DFT results

## PbSnO3 (space group Amm2, No. 38)
GW (G₀W₀@PBE) results
calculated VBM–CBM gap: 1.96 eV
experimental value: PbSnO3 (Fd-3m): band gap = 2.8 eV (powder, UV-vis diffuse reflectance)

## BaCaAsI (space group Pmm2)
PBEsol+D3(BJ) results
V/N: 44.5 Å³ per atom

## Zn2SSe (space group P3m1), +1% biaxial strain in the (0001) plane
rVV10 results
V/N: 22.1 Å³ per atom

## BaSnF4 (space group P4/nmm), +1% uniaxial strain along [110]
HSE06@PBE results
calculated Eg^dir: 4.372 eV